## FeCo2Pt6Ni3 [C2/m]
optB88-vdW results
remark: doubtful: it includes the strain energy of another functional's geometry
excess enthalpy over a mechanical mixture of P4/mmm FePt2Ni and P4/mmm CoPt2Ni: 3.464 meV atom⁻¹

## wolframite-type ScTaO4 [P2/c], -2% uniaxial strain along [010]
hybrid DFT (HSE06) results
theoretical bandgap energy: 5.80 eV

## Sr2Sb2O2S3 [C2/m], (001)-plane biaxial strain: -2.4%
evGW0@r2SCAN results
theoretical bandgap energy: 1.97 eV
measured: unstrained Sr2Sb2O2S3 (P21/c): band gap = 2.44 eV (powder, diffuse reflectance)

## B2 CsI, at p = 1 GPa
HLE17 results
theoretical bandgap energy: 5.30 eV
measured: CsI (Pm-3m) at ambient pressure: band gap = 6.2 eV

## YInV2O8 [I-4]
DFT (r2SCAN) results
formation enthalpy: -2.75 eV per atom

## HgInPTe [R3m], +1.5% biaxial strain in the (10-10) plane
PET-MAD-S 1.6 (machine-learned potential) results
average volume per atom: 30.4 Å³/atom

## AlIn3S4Se2 [Cm]
TASK results
electron band mass: 0.41 m_e

## Ag4TiSe4 [I-42m]
DFT-LDA results
theoretical smallest valence-to-conduction band gap at the same k-point: 1.355 eV

## Ag2ZnSiTe4 [I-42m]
MACE-MPA-0 (machine-learned potential) results
average volume per atom: 31.0 Å³/atom

## SrHfNiAs2 [I-4m2]
SCAN+rVV10 results
formation enthalpy: -0.95 eV per atom

## MgCdZn2Se4 [P-42m]
SevenNet-0 (machine-learned potential) results
VRH shear modulus G: 17.83 GPa
E_Hill: 47.89 GPa
elastic stiffness constant C11: 62.99 GPa
elastic stiffness constant C12: 43.37 GPa
elastic stiffness constant C13: 44.10 GPa
elastic stiffness constant C33: 69.12 GPa

## VTl2F4 [I4/mmm], (001)-plane biaxial strain: +0.8%
rMS-RPBEl results
theoretical bandgap energy: 0.00 eV

## LaPdP [F-43m]
DFT (PBEsol) results
average volume per atom: 22.2 Å³/atom

## In3PSb2 [P3m1]
PET-OMat-S (machine-learned potential) results
average volume per atom: 33.1 Å³/atom

## AcHgO6I [P312], (10-10)-plane biaxial strain: +3%
DFT (r2SCAN) results
lowest zone-centre optic mode frequency (negative when imaginary): 13.01 cm^-1
relative permittivity εr (electronic contribution, averaged over directions): 3.813
isotropically averaged refractive index n(λ → ∞): 1.953

## CaBi2O6 [P-31m], (0001)-plane biaxial strain: -0.5%
DFT (PBEsol) results
lowest zone-centre optic mode frequency (negative when imaginary): 71.23 cm^-1